First-principles data

Compound; Symmetry; System; Functional; Remark; Result; expt.
monoclinic NaLa2TaS6; P2_1/c; -; r2SCAN+D3(BJ)-ATM; -; "relative permittivity εr (electronic contribution, averaged over directions) 7.435; orientationally averaged refractive index in the long-wavelength limit 2.727"; -
rhombohedral AgLaPtAu; R3m; -; PET-MAD-S 1.6 (machine-learned potential); -; "elastic tensor component C44 23.84 GPa; VRH Poisson's ratio 0.369; vL (polycrystal) 3.078 km s⁻¹; vt (polycrystal) 1.400 km s⁻¹; Debye temperature from elastic constants 166.9 K"; -
rhombohedral Hf3Al2B4; R32; -0.8% uniaxial strain along [1-100]; PET-OMAD-S (machine-learned potential); -; frequency of the lowest Γ-point optical mode (negative values denote imaginary frequencies) 110.0 cm-1; -
cubic WPtAgAl; F-43m; -; GGA-PBEsol; -; frequency of the lowest Γ-point optical mode (negative values denote imaginary frequencies) 97.46 cm-1; -
9R-BaSiO3; -; -3% uniaxial strain along [1-100]; r2SCAN+D4; -; static dielectric constant ε0 19.8; unstrained BaSiO3 (P212121): static permittivity 11.1 (polycrystal, 92.4% dense, Hakki-Coleman resonator)
orthorhombic LaTaO4; Cmc2_1; +2% uniaxial strain along [010]; r2SCAN+D3(BJ); -; computed Eg 3.91 eV; -
monoclinic Ba3SrAu2O4I2; Cm; -; GGA-PBEsol; -; formation enthalpy -1.97 eV/atom; -
Na4Ca4AsP3; P-43m; -; GGA-PBEsol; -; formation enthalpy -0.82 eV/atom; -
cubic Pd3PtAl8; Pm-3m; -; SCAN+rVV10; -; enthalpy of mixing ΔH_mix from the Fm-3m end members PdAl2 and PtAl2 1.092 meV atom⁻¹; -
cubic BeO2; Pa-3; +2% biaxial strain in the (001) plane; rMS-RPBEl; -; "strain-induced change in total energy 4.647 meV atom⁻¹; mean in-plane stress σ∥ (positive = tensile) 5.829 GPa"; -
K2NaAs; F-43m; -; PET-OMat-S (machine-learned potential); -; B0 16 GPa; -
tetragonal HfZrMoRh; P4mm; -; optB86b-vdW; -; "DOS near EF (about ±0.2 eV) 0.841 states/eV per atom; mean Fermi speed 3.326 10⁵ m/s"; -
Cd2MgHg2ZnS6; Cm; -2% biaxial strain in the (001) plane; GGA-PBEsol; -; average volume per atom 23.1 Å³ per atom; -
tetragonal SrPt2ZnCd; I-4m2; -; r2SCAN meta-GGA; -; electrical resistivity at 300 K 13.6 μΩ-cm; -
HfSi; Fm-3m; -; r2SCAN meta-GGA; -; "theoretical density 9.003 g/cc; mean NN distance 2.671 Å; a-axis length 5.342 Å; minimum nearest-neighbour distance for Hf 2.671 Å"; HfSi (FeB type, Pnma): density 10.27 g/cm³
Cu2AlGaO4; P-3m1; 1 + 1 superlattice; r2SCAN meta-GGA; doubtful: two programs disagree under PBEsol; orientationally averaged effective hole mass (harmonic average) 4.147 mₑ; -
PtPdSi; F-43m; -; MS-PBEl; -; average volume per atom 15.2 Å³ per atom; -
monoclinic MgCd3Te3Se; Pm; -; r2SCAN meta-GGA; doubtful; static dielectric constant ε0 9.5; -
tetragonal Ba2CaScSb2; P-4m2; -; PET-MAD-S 1.6 (machine-learned potential); without LO-TO splitting; top zone-centre optical mode 213 cm-1; -
cubic MoTi2Al; Fm-3m; on the lattice of MoMn2Al; PET-OMat-S (machine-learned potential); without LO-TO splitting; top zone-centre optical mode 445 cm-1; -
rhombohedral Sn3Ge3C2; R3m; -; GGA-PBEsol; -; formation enthalpy 0.38 eV/atom; -
Zr3IrAu2Zn3; P-62m; -; r2SCAN+rVV10; -; formation enthalpy -0.55 eV/atom; -
orthorhombic Ta2SiGe; Amm2; -; GGA-PBEsol; without LO-TO splitting; top zone-centre optical mode 380 cm-1; -
hexagonal YScPt4Al2; P-6m2; -; HSE06 hybrid DFT; -; computed Eg 0.00 eV; -